Calculated properties

formula	space group	case	measured	theory	remark	result
Ca5Au2	C2/c	(001) surface, 11.4 Å film	-	r2SCAN	-	electron work function 2.87 eV
Li2CaAg2P2	R-3m	(10-11) surface, 7.3 Å film	-	HSE12	-	calculated direct gap Eg,dir 1.175 eV
tetragonal NaFeP	P4/nmm	(101) slab, 9.8 Å film	-	PET-OMat-S (machine-learned potential)	-	specific surface energy 1.04 J/m²
cubic Cu2P	Fm-3m	(111) slab, 9.4 Å film	-	HSE06	-	electronic density of states near the Fermi level (within about 0.2 eV) 0.407 states/eV per atom
Ti2ZnAl3	-	thin (100)-oriented layer, about 8 Å thick (on the ordered crystal's own axes), with In for the outermost Al	-	r2SCAN	-	electronic density of states near the Fermi level (within about 0.2 eV) 0.577 states/eV per atom
triclinic K4Li3AgTi2S8	P1	-	-	r2SCAN	-	ΔEf -1.37 eV per atom
tetragonal MnAgAl2	P4/mmm	neutral antisite manganese on the silver sublattice (MnAg), 32-atom cell	-	r²SCAN+rVV10	-	electronic density of states near the Fermi level (within about 0.4 eV) 0.390 states/eV per atom; spin polarisation in the vicinity of the Fermi level -20.54 %; net spin magnetic moment per cell 27.12 Bohr magnetons; maximum site-projected spin moment 3.803 Bohr magnetons
orthorhombic TaPd2	Immm	(100) slab, 5.7 Å film	-	HSE06	-	calculated bandgap energy 0.00 eV
Mg2CoZn3	R-3m	neutral Co vacancy, 24-atom cell, from the pure elements	-	r2SCAN	-	defect formation enthalpy ΔHf 0.73 eV
MgO	-	rhenium incorporated on the magnesium sublattice (ReMg), 1 in 27	-	r2SCAN	-	substitution energy 8.04 eV
orthorhombic CuSiO3	Pmma	-	CuSiO3 (dehydrated dioptase, R-3): band gap 3.52 eV (powder, 300 K, UV-VIS reflectance)	optB86b-vdW	not the ground state	calculated widest band gap in the vicinity of the Fermi level 1.709 eV; calculated HOMO-LUMO gap 0.306 eV
monoclinic Sc2Zr2O7	C2/m	(110) slab, 10.6 Å film	-	MACE-MPA-0 (machine-learned potential)	doubtful: the cells may differ in a second way, such as a distortion that only some of them made, so their differences needn't come from the stated change	specific surface energy 0.68 J/m²
BaPdIn	P-62m	(10-10) surface, 6.7 Å film	-	r2SCAN	-	specific surface energy 0.61 J/m²
Y2Pd6Si	R-3m	-	-	optB86b-vdW	doubtful: it includes the strain energy of another functional's geometry	ΔEf -0.90 eV per atom
tetragonal ordered CdSe0.6Te0.4	I-4m2	(100) slab, 8.8 Å film	-	rMS-RPBEl	doubtful: it includes the strain energy of another functional's geometry	specific surface energy 0.16 J/m²
trigonal In2Al2P3As	P3m1	(11-20) slab, 4.0 Å film	-	sX-LDA	-	IP 6.14 eV
tetragonal Pd5Se8	I-4m2	neutral antisite palladium on the selenium sublattice (PdSe) (3-fold site), 26-atom cell, Pd-rich	-	r2SCAN	-	defect formation enthalpy ΔHf 0.27 eV
monoclinic RuCu2O5	C2/m	neutral antisite copper on the ruthenium sublattice (CuRu), 32-atom cell	-	HSE06	-	electronic density of states near the Fermi level (within about 0.4 eV) 0.235 states/eV per atom
tetragonal Ta3NbMn2In2	I4/mmm	-	-	MACE-MPA-0 (machine-learned potential)	-	polycrystalline transverse sound velocity 1.729 km/s; Debye temperature from elastic constants 225.8 K
orthorhombic CoPd5	Cmmm	-	-	PBEsol	-	a 3.811 Å; length of lattice vector b 11.49 Å; cell length c 3.842 Å; density 11.67 g cm⁻³; mean nearest-neighbour (NN) spacing 2.670 Å; shortest nearest-neighbor distance 2.665 Å
tetragonal CaIr2Si	I41/amd	germanium incorporated on the silicon sublattice (GeSi), 1 in 8	-	r2SCAN	-	electronic density of states near the Fermi level (within about 0.4 eV) 0.432 states/eV per atom
antiperovskite Ni3InN	-	scandium incorporated on the indium sublattice (ScIn), 1 in 8	-	r2SCAN	-	substitution energy -0.94 eV
tetragonal La2Pd3RuGe4	P-4m2	neutral lanthanum monovacancy (VLa), 30-atom cell	-	HSE06	-	electronic density of states near the Fermi level (within about 0.4 eV) 0.357 states/eV per atom
Mg4Au2Sn	R-3m	-	-	MS-PBEl	-	electronic density of states near the Fermi level (within about 0.2 eV) 0.331 states/eV per atom
MnFe2Al	Fm-3m	-	-	PBEsol+DMFT	not the ground state	largest paramagnetic-state d-shell local moment at long times 2.810 Bohr magnetons; max. instantaneous d moment 3.152 Bohr magnetons
tetragonal LaNiGe	P4/nmm	neutral germanium monovacancy (VGe), 24-atom cell, from the pure elements	-	PBEsol	-	defect formation enthalpy ΔHf 2.92 eV
orthorhombic NaCoF3	Cmcm	oxygen incorporated on the fluorine sublattice (OF) (site 1 of 2), 1 in 18	-	PBEsol	doubtful: the moment doesn't fit the electron count, so bands are partly filled on this k-mesh	electronic density of states near the Fermi level (within about 0.4 eV) 0.588 states/eV per atom; spin polarisation in the vicinity of the Fermi level -84.67 %; net spin magnetic moment per cell 17.99 Bohr magnetons; maximum site-projected spin moment 2.642 Bohr magnetons
cubic Laves phase TiCo2	-	copper incorporated on the cobalt sublattice (CuCo), 1 in 16	-	HISS	-	electronic density of states near the Fermi level (within about 0.4 eV) 0.746 states/eV per atom
trigonal Sr3VSi2O8	P-3m1	neutral strontium monovacancy (v_Sr) (23-fold site), 42-atom cell	-	r2SCAN	-	net spin magnetic moment per cell 7 Bohr magnetons
trigonal W2AgCuAl8	P312	neutral tungsten monovacancy (VW) (next to 3 Ag and 9 Al), 36-atom cell	-	PBEsol	-	electronic density of states near the Fermi level (within about 0.4 eV) 0.453 states/eV per atom
ordered Sc2In0.5Al0.5	-	thin (11-20)-oriented layer, about 7 Å thick, with Cd for the outermost Al	-	vdW-DF3-opt2	-	electronic density of states near the Fermi level (within about 0.2 eV) 1.574 states/eV per atom
Ta2CrPd9	P4/mmm	neutral B interstitial, 24-atom cell, from the pure elements	-	MACE-MPA-0 (machine-learned potential)	-	defect formation enthalpy ΔHf 0.82 eV